First-principles data

| Crystal | Space group | System | experiment | Theory | Remark | Cell volume per atom [Å3/atom] |
|---|---|---|---|---|---|---|
| NbIr | No. 123 | - | volume = 15.65 Å³/atom (diffraction) | HSE06 | - | 16 |
| NbCrC2 | P4/mmm | - | - | HSE06 | - | 10 |
| ZrAuAg2 | No. 119 | - | - | r2SCAN | - | 18 |
| BaLaCuS2Se | Cmcm | - | - | PBEsol | - | 26 |
| Ge3P4 | No. 215 | - | - | PET-OMAD-S (machine-learned potential) | - | 20 |
| ScNb2Mg | P4/mmm | - | - | BEEF-vdW | - | 20 |
| W2TiSiC4 | No. 156 | +2% biaxial strain in the (0001) plane | - | r2SCAN | - | 12 |
| PbGeSeTe | No. 160 | - | - | PBEsol | - | 27 |
| zircon-type ZrSiO4 | - | +1% biaxial strain in the (110) plane | unstrained ZrSiO4 (I41/amd): volume = 10.95 Å³/atom (diffraction) | r2SCAN | - | 11 |
| CsLi2BiBr6 | No. 148 | +1% biaxial strain in the (10-10) plane | - | PBEsol | - | 36 |
| Li4CuNBrCl | Imm2 | +0.5% biaxial strain in the (010) plane | - | r2SCAN | - | 16 |
| KNaS | P4/nmm | - | - | AM05 | - | 26 |
| Ba2IrO4 | No. 139 | -1% uniaxial strain along [110] | - | PBEsol | - | 15 |
| Mn2CoIn | No. 216 | -1% biaxial strain in the (111) plane | - | CHGNet 0.3.0 (machine-learned potential) | not the ground state | 14 |
| CoPdSi4 | No. 166 | - | - | LDA | - | 14 |
| Ba2LaRuO6 | No. 148 | - | Ba2LaRuO6 (P-1): volume = 15.59 Å³/atom (diffraction) | PBEsol | not the ground state | 15 |